Computed values

We ran DFT-r2SCAN on cubic Ca2MgOsO6 [Fm-3m, cubic] and found that its calculated VBM–CBM gap is 0.00 eV. When LiInSe2 [Pna21] (-3% biaxial strain in the (010) plane, other dimensions held) is calculated with DFT-PBEsol, the low-frequency dielectric constant is 8.7. Experiment gives unstrained LiInSe2 (orthorhombic, Pna21) a static permittivity of 8.5. When monoclinic TiGe2O6 [C2, monoclinic] (uniaxial [001] strain of +3%, laterally clamped) is calculated with DFT-PBEsol, the strain energy is 1.758 meV atom⁻¹ and the uniaxial stress (tension positive) is 1.583 GPa. We ran rev-vdW-DF2 on hexagonal MoTaTe4 [P-6m2, hexagonal] and found that its atomic volume is 26.1 Å³ per atom. When tetragonal Mg2YTaO6 [P4/mmm, tetragonal] is calculated with DFT-PBEsol, the me* is 0.23 m0. We ran r2SCAN+D4 on trigonal NaInBr4 [P3m1, trigonal] (remark: doubtful: it includes the strain energy of another functional's geometry) and found that its E_f is -1.09 eV atom⁻¹. When hexagonal Y4As2Se3 [P-6m2, hexagonal] is calculated with DFT-PBE, the calculated VBM–CBM gap is 0.00 eV. When tetragonal SnF2 [P41212, tetragonal] is calculated with CHGNet 0.3.0 (machine-learned potential), the atomic volume is 18.6 Å³ per atom. Experimentally, SnF2 (P212121) has a volume of 18.11 Å³/atom (diffraction). We ran DFT (LDA) on tetragonal ScInAl2N4 [I-4, tetragonal] (-2% (001) biaxial strain) and found that its calculated minimum vertical band gap is 3.068 eV. We ran DFT-PBEsol on orthorhombic CoNi2Si6 [Immm, orthorhombic] and found that its atomic volume is 12.7 Å³ per atom. When LiNbO3-type ZnSnO3 is calculated with DFT-PBE, the calculated VBM–CBM gap is 0.80 eV. In the lab, ZnSnO3 (R3c) shows a band gap of 3.4 eV. We ran TPSS on triclinic HfPbGeSiO8 [P-1, triclinic] (remark: doubtful: it includes the strain energy of another functional's geometry) and found that its E_f is -2.09 eV atom⁻¹. We ran GFN1-xTB (tight binding) on orthorhombic Cu2ClI [Pmc21, orthorhombic] and found that its incompressibility is 55 GPa. We ran PBE+U on orthorhombic Gd4CoPb8 [Pmm2, orthorhombic] and found that its largest atomic spin magnetic moment is 6.960 μB. When Sc5Al2N7 [C2/m] is calculated with SevenNet-l3i5 (machine-learned potential) (remark: without LO-TO splitting), the ω_max(Γ) is 738 cm^-1. When hexagonal PbCdSe2 [P-6m2, hexagonal] (fixed PbZnSe2 cell) is calculated with r2SCAN+rVV10, the density of states within about 0.2 eV of the Fermi energy is 0.379 states/eV per atom.